Q: What does HSE06+D3 give for ordered In0.5Ga0.5Se in C2/m, no. 12?
A: The calculated direct gap E_g,dir is 1.521 eV.

Q: What does DFT-HSE06 give for CF2N2Sr2(10-11) in P-3m1, no. 164 (film thickness 9.6 Å)?
A: The calculated direct gap E_g,dir is 4.478 eV.

Q: What does HISS give for monoclinic zirconium oxide(110) (film thickness 10.9 Å)?
A: The calculated direct gap E_g,dir is 6.040 eV.
When bulk ZrO2 (monoclinic, P21/c) is measured, the smallest direct gap is 5.3 eV (electron energy loss spectroscopy).

Q: What does rVV10 give for S4Sb6Te5 in Cm, no. 8?
A: The calculated direct gap E_g,dir is 0.238 eV.

Task: estimate the HISS result for ordered HgS0.5Se0.5(110) in I-42d, no. 122 (film thickness 12.7 Å).
Answer: calculated direct gap E_g,dir 1.349 eV

Task: estimate the DFT-HSE06 result for AlNO2Zn2(100) in Cmc21, no. 36 (film thickness 14.2 Å).
Answer: calculated direct gap E_g,dir 3.373 eV

Q: What does DFT-PBEsol give for LiSrBi intermetallic in Pnma, no. 62?
A: The calculated direct gap E_g,dir is 0.531 eV.

Task: estimate the DFT-HSE06 result for the (010) surface of Sr5N2S2 in C2/m (9.7 Å film).
Answer: calculated direct gap E_g,dir 1.537 eV

Q: What does DFT-HSE06 give for Mg2Nb2O7 in C2/m?
A: The calculated direct gap E_g,dir is 5.277 eV.

Q: What does DFT-r2SCAN give for the (010) surface of BeGeN2 in Pna21 (8.9 Å film)?
A: The calculated direct gap E_g,dir is 2.843 eV.
In the lab, bulk BeGeN2 (Pmc21) shows a band gap of 4.9 eV (powder, diffuse reflectance).

Q: What does HISS give for the (100) surface plane of strontium trisulfide (SrS3) in Aea2, no. 41 (film thickness 16.9 Å)?
A: The calculated direct gap E_g,dir is 2.663 eV.

Q: What does rVV10 give for a sheet of NbSeSI2 in P-1 (1 layer)?
A: The calculated direct gap E_g,dir is 1.423 eV.

Q: What does DFT-HSE06 give for ordered CdSe0.5Te0.5(110) in I-42d, no. 122 (film thickness 8.9 Å)?
A: The calculated direct gap E_g,dir is 2.186 eV.

Q: What does DFT-HSE06 give for ordered AlP0.5Sb0.5(11-20) in R3m, no. 160 (film thickness 8.2 Å)?
A: The calculated direct gap E_g,dir is 1.771 eV.

Task: estimate the DFT-HSE06 result for a slab model of the (010) surface of strontium tin selenide (SrSn2Se3) (~11 Å thick, indexed on the ordered crystal's axes).
Answer: calculated direct gap E_g,dir 1.370 eV

Task: estimate the GW (G0W0 from r2SCAN) result for the (11-20) surface of TlO3Cl in R3m (6.0 Å film).
Answer: calculated direct gap E_g,dir 7.711 eV